| Crystal | Symmetry | Method | Result | measured |
|---|---|---|---|---|
| orthorhombic RbPSe6 | Pca21 | BEEF-vdW | lattice constant a 12.435 Å; lattice constant b 7.088 Å; lattice constant c 11.864 Å | a = 11.776, b = 6.858, c = 11.46 Å (293 K, diffraction, on the paper's own axes) |
| chalcopyrite CuGaTe2 | - | MS2 | volume 27 Å³ per atom | - |
| tetragonal CaC2 | I4/mmm | PET-OMATPES (a learned potential that was trained on r²SCAN), at its own relaxed structure and not DFT's | formation energy -0.1 eV per atom | formation enthalpy -59.8 kJ/mol (C11, 298 K) |
| orthorhombic IrS2 | Pnma | AM05 | volume 16 Å³ per atom | volume 16.54 Å³/atom (diffraction) |
| zinc-blende AgI | - | r²SCAN+rVV10 | volume 35 Å³ per atom | volume 34.31 Å³/atom (diffraction) |
| orthorhombic BaFe2Se3 | Pnma | BEEF-vdW | volume 26 Å³ per atom | volume 24.50 Å³/atom (5 K, diffraction) |
| bcc Cs | - | revTPSS | volume 120 Å³ per atom | volume 110.45 Å³/atom (5 K, diffraction) |
| TbB2 | P6/mmm | rev-vdW-DF2 | volume 12 Å³ per atom | volume 12.20 Å³/atom (diffraction) |
| Ba2SmInSe5 | Cmc21 | revTPSS | formation energy -1.7 eV per atom | - |
| linnaeite (Co3S4) | - | LAK | lattice constant a 9.680 Å | a = 9.36 Å (spinel) |
| C15 ZrFe2 | Fd-3m | optB88-vdW | elastic constant C33 220 GPa; elastic constant C44 74.5 GPa; elastic constant C66 74.5 GPa | - |
| otavite (CdCO3) | R-3c | DFT-LDA | formation energy -1.6 eV per atom | formation enthalpy -750.6 kJ/mol (otavite, 298 K) |